Simulation summary

DFT (PBEsol) run on rock salt indium mononitride finished: atomic volume = 12.6 Å³/atom [observed: InN (P63mc): volume 15.39 Å³/atom (diffraction)]
rigid-ion Morse (force field) run on SrCaZr2O6 in Fm-3m finished: atomic volume = 14.2 Å³/atom
DFT (PBE) run on Ni4SiGe3 in Pm, biaxial ε∥ = +1%, (010) plane finished: atomic volume = 13.5 Å³/atom
DFT (r2SCAN) run on RbCu4Te3 in P4/mmm finished: atomic volume = 24.0 Å³/atom
GFN1-xTB (tight binding) run on CoNiSi4 in R-3m finished: atomic volume = 14.2 Å³/atom
PET-OMAD-S (machine-learned potential) run on HfZrSiGe in Pmm2 finished: atomic volume = 17.9 Å³/atom
DFT (PBEsol) run on PtCuAl4 in P4/mmm finished: atomic volume = 16.6 Å³/atom
DFT (PBEsol) run on HfZr3O8 in P-4m2 finished: atomic volume = 11.0 Å³/atom
DFT (PBEsol) run on CaCu5-type LaCo5, biaxial ε∥ = +1.6%, (11-20) plane finished: atomic volume = 13.9 Å³/atom [observed: unstrained LaCo5 (P6/mmm): volume 14.96 Å³/atom (diffraction)]
DFT (LDA) run on Tl in Fm-3m finished: atomic volume = 27.6 Å³/atom [observed: Tl (P63/mmc): volume 28.04 Å³/atom (5 K, diffraction)]
DFT (r2SCAN) run on T′-La2PdO4 in I4/mmm, under 4 GPa pressure finished: atomic volume = 14.4 Å³/atom [observed: La2PdO4 (I4/mmm) at ambient pressure: volume 14.82 Å³/atom (diffraction)]
MACE-MPA-0+D3(BJ) (machine-learned potential) run on aluminium nitride in F-43m, biaxial ε∥ = +1%, (111) plane finished: atomic volume = 10.7 Å³/atom [observed: unstrained AlN (P63mc): volume 10.43 Å³/atom (diffraction)]